Calculated properties

| Compound | Space group | System | Functional | Result | experimental value |
|---|---|---|---|---|---|
| Gd3FeGaS7 | P63 | - | PBE+U | a 9.590 Å; lattice constant c 6.238 Å | a = 9.652 Å (powder XRD) |
| Au2I3 | R-3c, rhombohedral | P = 8 GPa | DFT-PBE | a 6.944 Å; density ρ 9.378 g/cc; mean nearest-neighbor separation 2.877 Å; avg. NN distance at the Au site (7 neighbors) 2.895 Å | - |
| Hf2N5Ti3 | R-3m, rhombohedral | -1.5% axial strain in the [0001] direction | DFT-PBE | a 3.113 Å; lattice constant c 37.16 Å; density ρ 9.116 g/cc; mean nearest-neighbor separation 2.173 Å; shortest Ti nearest-neighbour distance 2.144 Å; d_max from Ti to its first coordination shell 2.171 Å | - |
| HfNTi | Cmmm, orthorhombic | - | DFT-r2SCAN | a 7.021 Å; cell parameter along the b axis 7.499 Å; lattice constant c 3.142 Å; density ρ 9.651 g/cc; mean nearest-neighbor separation 2.132 Å; shortest N nearest-neighbour distance 2.102 Å | - |
| T′-phase CuNd2O4 | - | - | DFT-PBE | a 3.950 Å; lattice constant c 11.97 Å; density ρ 7.394 g/cc; mean nearest-neighbor separation 2.177 Å; shortest Cu nearest-neighbour distance 1.975 Å; d_max from Cu to its first coordination shell 1.975 Å | a = 3.942, c = 12.12 Å (tetragonal), density = 7.3 g/cm³ (tetragonal) |
| MgSnGe2O4 | I4mm | - | rev-vdW-DF2 | a 3.731 Å; lattice constant c 17.81 Å; density ρ 4.720 g/cc; mean nearest-neighbor separation 2.058 Å; shortest Mg nearest-neighbour distance 1.967 Å; d_max from Mg to its first coordination shell 1.967 Å | - |
| Co2Dy6Ga | Immm, orthorhombic | - | DFT-PBE | a 9.239 Å; cell parameter along the b axis 9.545 Å; lattice constant c 9.836 Å | - |
| CrNbS4 | Cmmm, orthorhombic | ferromagnetically ordered | DFT-PBEsol | a 8.030 Å; cell parameter along the b axis 8.150 Å; lattice constant c 3.357 Å; density ρ 4.129 g/cc; mean nearest-neighbor separation 2.328 Å | - |
| NiO3S | Pnma, orthorhombic | - | PBE+U | a 5.987 Å; cell parameter along the b axis 7.565 Å; lattice constant c 4.761 Å | - |
| HfSi4WZr2 | Pm, monoclinic | -1% axial strain in the [010] direction | DFT-PBEsol | a 5.150 Å; cell parameter along the b axis 3.729 Å; lattice constant c 6.724 Å; density ρ 8.452 g/cc; mean nearest-neighbor separation 2.535 Å; shortest Hf nearest-neighbour distance 2.684 Å | - |
| BaKO6Ti2 | P4/mmm, tetragonal | - | DFT (LDA) | a 3.911 Å; lattice constant c 7.869 Å; density ρ 5.078 g/cc; mean nearest-neighbor separation 2.108 Å; shortest K nearest-neighbour distance 2.766 Å; d_max from K to its first coordination shell 2.777 Å | - |
| CSiTaV | R3m, rhombohedral | - | DFT-PBE | a 3.037 Å; lattice constant c 19.49 Å; density ρ 8.704 g/cc; mean nearest-neighbor separation 2.227 Å; shortest Si nearest-neighbour distance 2.680 Å; d_max from Si to its first coordination shell 3.037 Å | - |